Computed values

Task: estimate the DFT-HSE06 result for ordered In₀.₂₅Al₀.₇₅Sb (space group R3m).
Answer: calculated E_gap 1.42 eV

Q: What does M06-SX give for BaCaAuGa (space group R3m)?
A: The calculated E_gap is 0.00 eV.

Task: estimate the DFT (LDA) result for Nb₅W₂ (space group R3̄m).
Answer: calculated E_gap 0.00 eV

Task: estimate the optB88-vdW result for Zr3AgAu5Al3 (space group Imm2).
Answer: calculated E_gap 0.00 eV

Q: What does HSEsol give for Cs₂BiOF₅ (space group I4mm)?
A: The calculated E_gap is 3.59 eV.

Task: estimate the DFT-HSE06 result for chalcopyrite magnesium silicon nitride (space group I4̄2d) ((001)-plane biaxial strain: +1%).
Answer: calculated E_gap 4.79 eV
Experimentally, unstrained MgSiN2 (Pna21) has a band gap of 5.6 eV (X-ray emission and absorption).

Q: What does PBE0 give for TiRuAl₂ (space group F4̄3m) ((001)-plane biaxial strain: +2.4%)?
A: The calculated E_gap is 1.67 eV.

Q: What does HISS give for BaPdZn₂Si (space group I4mm) (sheared by +4.5% between the [110] and [001] axes)?
A: The calculated E_gap is 0.00 eV.

Q: What does RS-DDH give for K₂TlVSe₄ (space group I4̄2m) (under an applied pressure of 1.5 GPa)?
A: The calculated E_gap is 2.28 eV.

Task: estimate the DFT-PBEsol result for CaAg₂Zn₂ (space group I4/mmm).
Answer: calculated E_gap 0.00 eV

Task: estimate the HSEsol result for Mg₃Y₃CuSi₂ (space group P6̄2m).
Answer: calculated E_gap 0.00 eV

Task: estimate the DFT-HSE06 result for Pb₃SnS₄ (space group Amm2) (ε_biax = +1.6% in the (001) plane, all other strains zero).
Answer: calculated E_gap 1.53 eV

Task: estimate the DFT-HSE06 result for Zr₂VSi₂Ge (space group Cmmm).
Answer: calculated E_gap 0.00 eV

Task: estimate the r2SCAN+rVV10+SOC result for In₄GeSb₂Se (space group I4̄2m) (in the In₄GeSb₂Te lattice).
Answer: calculated E_gap 0.00 eV

Q: What does GW (G0W0@HSE06) give for SrPb4Se4S (space group Immm)?
A: The calculated E_gap is 1.46 eV.

Q: What does DFT-r2SCAN give for NaYOsH₆ (space group F4̄3m) (under an applied pressure of 12 GPa)?
A: The calculated E_gap is 3.43 eV.

Q: What does HSE06+D3 give for γ′-gallium selenide (space group R3̄m) (under an applied pressure of 3 GPa)?
A: The calculated E_gap is 1.63 eV.
Measurements on GaSe (P-6m2) at ambient pressure find a band gap of 2.0 eV (300 K).

Task: estimate the HSE12s result for ordered In₀.₂₅Al₀.₇₅P₀.₂₅As₀.₇₅ (space group Pmm2).
Answer: calculated E_gap 1.89 eV

Task: estimate the DD-RSH-CAM result for HfZrPtS₆ (space group Cm).
Answer: calculated E_gap 1.96 eV

Q: What does MN12-SX give for BeZnGe₂As₄ (space group I4̄) (ε_[110] = +1%, uniaxial)?
A: The calculated E_gap is 0.95 eV.

Task: estimate the HSE06+D3(BJ) result for ordered Hf₀.₂₅Ti₀.₇₅S₀.₇₅Se₁.₂₅ (space group Pm) (remark: doubtful).
Answer: calculated E_gap 0.30 eV

Q: What does optB88-vdW give for TaNbMo₃ (space group I4mm)?
A: The calculated E_gap is 0.00 eV.

Task: estimate the DFT-PBEsol result for LaCu₂SnGe (space group I4mm).
Answer: calculated E_gap 0.00 eV

Q: What does r2SCAN+SOC give for NbPdAl (space group I4mm) (in the NbPdGa lattice)?
A: The calculated E_gap is 0.00 eV.

Q: What does DFT (LDA) give for Sc2Se2Te (space group R3m)?
A: The calculated E_gap is 0.33 eV.

Task: estimate the DFT-PBEsol result for wurtzite ZnS (space group P63mc) (-1.2% uniaxial strain along [11-20]).
Answer: calculated E_gap 2.12 eV
When unstrained ZnS (2H, P63mc) is measured, the band gap is 3.91 eV (2 K, gap at Gamma).

Q: What does DD-RSH-CAM give for AgCaScF₆ (space group P3)?
A: The calculated E_gap is 8.66 eV.

Task: estimate the WC result for Mn₃Sn (space group P4mm).
Answer: calculated E_gap 0.00 eV
In the lab, Mn3Sn (P63/mmc) shows a band gap of 0 eV (a metal, no gap).

Q: What does HSEsol give for Au₅Ag (space group P6̄2m)?
A: The calculated E_gap is 0.00 eV.

Q: What does DFT (LDA) give for Y2Ge (space group R-3m)?
A: The calculated E_gap is 0.00 eV.

Task: estimate the DFT-r2SCAN result for Ti4RhCu3 (space group P4mm).
Answer: calculated E_gap 0.00 eV

Task: estimate the DFT-PBEsol result for CdSiN2 (space group I-42d).
Answer: calculated E_gap 1.80 eV